First-principles data

When Al$_{3}$As$_{2}$Sb [Imm2, orthorhombic] (ε$_{biax}$ = +2% in the (001) plane) is calculated with GGA-PBEsol, the lowest optical phonon frequency at Γ (imaginary shown as negative) is 74.20 cm^-1. When hexagonal AsBa2Br2Cs [P-6m2] is calculated with PET-OMAD-S+D3(BJ) (machine-learned potential) (remark: without LO-TO splitting), the top zone-centre optical mode is 178 cm^-1. When ordered W$_{0.25}$Mo$_{0.75}$Se$_{0.5}$Te$_{1.5}$ [P$\bar{6}$m2, hexagonal] is calculated with WC, the effective mass of electrons is 0.56 m_e. When Li2Fe4OF8 [Cc] is calculated with PBE+U, the mean atomic volume is 11.9 Å^3/atom. We ran PBE+U on LuCo$_{2}$F$_{8}$ [I$\bar{4}$2m, tetragonal] and found that its largest local spin magnetic moment μ$_{spin}$ is 3.060 μB. When 2H-gallium antimonide is calculated with PET-MAD-S 1.6+D3(BJ) (machine-learned potential), the Hill shear modulus is 31.44 GPa, the modulus of elasticity (Hill average) is 78.44 GPa, the C$_{11}$ is 97.40 GPa, the C$_{12}$ is 35.09 GPa, the C$_{13}$ is 21.31 GPa and the C$_{33}$ is 115.9 GPa. In experiments on GaSb (F-43m), the shear modulus is 34.2 GPa (isotropic average of measured elastic constants). In experiments on GaSb (cubic, F-43m), the Young's modulus is 76 GPa (298 K). When CoPdNi$_{2}$ [R3m, rhombohedral] is calculated with LDA, the net magnetic moment μ is 0.79 μ_B/atom. We ran GGA-PBEsol on SbBP$_{2}$ [P3m1, trigonal] and found that its density of states N(E) averaged over approximately E$_{F}$ ± 0.2 eV is 0.247 states/eV per atom and its avg. Fermi velocity v$_{F}$ is 11.81 10⁵ m/s. When Fe$_{2}$CoCu [P2/m, monoclinic] (ε$_{biax}$ = +2.4% in the (001) plane) is calculated with LDA (VWN), the density of states N(E) averaged over approximately E$_{F}$ ± 0.2 eV is 0.995 states/eV per atom, the avg. Fermi velocity v$_{F}$ is 2.641 10⁵ m/s, the spin polarisation near the Fermi level is -58.92 % and the largest local spin magnetic moment μ$_{spin}$ is 2.548 μB. When ordered Ta$_{0.5}$Nb$_{0.5}$Se$_{1.5}$Te$_{0.5}$ [P3m1, trigonal] is calculated with r2SCAN+rVV10 (remark: doubtful: it includes the strain energy of another functional's geometry), the ΔE$_{f}$ is -0.81 eV atom⁻¹. When In3GaP4 [Pmmm] is calculated with GGA-PBEsol, the ΔE$_{f}$ is 0.18 eV atom⁻¹. We ran SevenNet-0 (machine-learned potential) on TiGa$_{3}$N$_{4}$ [Pm$\bar{3}$m, cubic] and found that its lowest optical phonon frequency at Γ (imaginary shown as negative) is 115.2 cm^-1.